Computed values

DFT-PBEsol gives Ni6Pt (R-3m, No. 166) a lattice constant a of 2.547 Å and a unit-cell edge length c of 42.33 Å.
DFT-PBE predicts that Ba2Se3S (P1, No. 1) (remark: doubtful) has an electron effective mass of 0.22 m_0.
DFT (LDA) predicts that BaSe2 (C2/c, No. 15) has a volume of 31 A^3/atom. Experiment gives it a volume of 33.10 Å³/atom (diffraction).
MACE-MPA-0 (machine-learned potential) gives the (001) surface plane of TiO2 (Pnma, No. 62) (13.6 Å film) a surface energy σ of 0.8 J m⁻². Experiment gives TiO2 (rutile, P42/mnm) a mean surface energy of 2.2 J/m² (anhydrous surface).
vdW-DF-C09 predicts that the (110) surface of V (Im-3m) (16.7 Å film) has a vacuum work function of 4.5 eV. When V (Im-3m) is measured, the work function is 4.3 eV.
DFT-PBE gives the (100) surface plane of MnLaAs (P4/nmm, No. 129) (4.0 Å film) (remark: doubtful) a DOS within ~0.2 eV of EF of 0.314 states/eV per atom and a spin polarization ratio near the Fermi energy of 19.21 %.
RPBE predicts that L10 NiFe (P4/mmm) has a net magnetization of 1.6 μB per atom. In experiments on Fe0.5Ni0.5 (alloy, Fm-3m), the saturation moment per atom is 1.69 μB (experimental value quoted from Swartzendruber et al.).
DFT-HSE06 predicts that a sheet of Ga6Se3TeS2 (remark: doubtful) has a CBM depth below vacuum of 3.3 eV.
r2SCAN+D3(BJ)-ATM gives the (10-10) surface plane of delta-SnAu (P63/mmc, No. 194) (15.3 Å film) a vacuum work function of 4.3 eV.
DFT-r2SCAN gives ScGe2SbS5 (P3m1, No. 156) (remark: doubtful: it includes the strain energy of another functional's geometry) a formation energy of -0.7 eV/atom.
DFT-PBEsol predicts that NiK2As2 (Cmcm, No. 63) has a lattice constant a of 6.532 Å, a unit cell dimension b of 13.83 Å, a unit-cell edge length c of 5.700 Å, a calculated density of 3.699 g/cc, a mean NN distance of 2.710 Å and an average bond length from Ni to its 4 closest atoms of 2.337 Å. Experiment gives NiK2As2 (Cmcm) a = 6.606, b = 13.867, c = 5.745 Å (diffraction, on the paper's own axes).
DFT-PBEsol gives a P-for-Te substitution (3-fold site) in Sb4Se3Te3 (P-1, No. 2) (1 in 9) a computed E_LUMO − E_HOMO of 0.000 eV.